Simulation summary

Compound  Symmetry  Case  Functional  Remark  Result  experiment
tetragonal caesium perrhenate  I41/amd  (001) surface, 14.7 Å film  HSE06@PBE  -  ionization potential (IP) 8.5 eV  -
Cu2GePd6  P-62m  (10-10) surface, 6.3 Å film  DFT-r2SCAN  -  D(E) averaged from about 0.2 eV below to about 0.2 eV above E_F 0.482 states/eV per atom  -
HgInPSe  R3m  (11-20) surface, 8.4 Å film  DFT-HSE06  -  ionization potential (IP) 5.8 eV  -
B2Cu2O6Sr  I4/mcm  Ag atom occupying a Cu lattice site, 1 in 8  DFT-HSE06  not the ground state  calculated E_gap (HOMO-LUMO) 2.364 eV; cell spin magnetic moment 5.997 μB; maximum local spin moment 0.711 μB  -
Cs4CrTe4  I-42m  (110) surface, 21.2 Å film  DFT-PBEsol  -  electron affinity (EA) 3.0 eV  -
Co3Ge2Sr  P6/mmm  Pd atom occupying a Co lattice site, 1 in 18  DFT-HSE06  -  D(E) averaged from about 0.4 eV below to about 0.4 eV above E_F 0.315 states/eV per atom  -
AlCrMnTi  F-43m  (110) surface, 4.2 Å film  DFT-r2SCAN  doubtful  D(E) averaged from about 0.2 eV below to about 0.2 eV above E_F 0.641 states/eV per atom; spin polarisation of the electronic states near the Fermi level -18.81 %; maximum local spin moment 3.481 μB  -
Fe2LaNP  Cmcm  (100) surface, 5.6 Å film  DFT-PBEsol  -  D(E) averaged from about 0.2 eV below to about 0.2 eV above E_F 0.999 states/eV per atom  -
Ga6InP7  R3  -  DFT-HSE06  -  unit-cell edge length a 10.34 angstrom; unit-cell edge length c 9.573 angstrom  -
BiLaSbY  R3m  As atom occupying a Sb lattice site, 1 in 7  DFT-HSE06  -  D(E) averaged from about 0.4 eV below to about 0.4 eV above E_F 0.113 states/eV per atom  -
MgHfZrZn  P4mm  (110) surface, 6.5 Å film  DFT-r2SCAN  -  D(E) averaged from about 0.2 eV below to about 0.2 eV above E_F 1.000 states/eV per atom  -
MnGa12  Im-3  (001) surface, 11.2 Å film  DFT-r2SCAN  -  D(E) averaged from about 0.2 eV below to about 0.2 eV above E_F 0.373 states/eV per atom; spin polarisation of the electronic states near the Fermi level -6.00 %; maximum local spin moment 3.766 μB  -
In4Y3  R-3  neutral vacant Y site, 28-atom cell  DFT-r2SCAN  -  average outward breathing displacement of the defect's nearest neighbours -0.252 angstrom; largest displacement of a host atom 0.796 angstrom  -
In9Rh2  P21/c  Pt atom occupying a Rh lattice site, 1 in 8  DFT-r2SCAN  -  D(E) averaged from about 0.4 eV below to about 0.4 eV above E_F 0.316 states/eV per atom  -
IrRuNi6Ge2Si6  R3  -  DFT-PBEsol  -  D(E) averaged from about 0.4 eV below to about 0.4 eV above E_F 0.339 states/eV per atom; enthalpy of mixing ΔH_mix from the R3 end members RuNi3GeSi3 and IrNi3GeSi3 -2.499 meV atom⁻¹  -
AuCa4Pd2  R-3m  neutral Au on the Pd site, 28-atom cell  WC  -  D(E) averaged from about 0.4 eV below to about 0.4 eV above E_F 0.542 states/eV per atom  -
AsSbTe3  C2/m  isolated sheet, 1 layer  DFT (LDA)  -  calculated E_g^dir 0.559 eV  -
Al3Ga2P5  C2  -  DFT-HSE06  -  calculated VBM–CBM gap 2.3 eV  -
AuCs2O4Pd  Amm2  -  DFT-PBEsol  -  D(E) averaged from about 0.2 eV below to about 0.2 eV above E_F 0.725 states/eV per atom; VRH shear modulus G 10.88 GPa; Hill-averaged Young's modulus 29.04 GPa; Poisson's ratio from the Hill-averaged bulk and shear moduli 0.334; isotropic aggregate V_P 2.815 km/s; aggregate shear-wave velocity V_S 1.404 km/s  -
MoPd12  Im-3  -  DFT-r2SCAN  -  unit-cell edge length a 7.381 angstrom  -
α-PbO2-type tin(IV) oxide  -  Mn atom occupying a Sn lattice site, 12.5% Mn  DD-RSH-CAM  -  calculated largest energy gap near the Fermi level 4.795 eV; calculated E_gap (HOMO-LUMO) 4.795 eV; cell spin magnetic moment 3 μB; maximum local spin moment 3.076 μB  SnO2 (Pbcn): band gap = 3.74 eV (film, optical transmission)
CuIr3Zn4  I4/mmm  Li atom occupying a Zn lattice site, 12.5% Li  r2SCAN+SOC  -  D(E) averaged from about 0.4 eV below to about 0.4 eV above E_F 0.489 states/eV per atom  -
half-Heusler HfRuSb  -  neutral Sb on the Ru site, 24-atom cell, from the pure elements  DFT (LDA)  doubtful: it includes the strain energy of another functional's geometry  formation enthalpy 0.4 eV  -
Ba2FeBiO6  Fm-3m  -  r2SCAN+rVV10  not the ground state  total magnetic moment per atom 0.3 Bohr magnetons per atom  -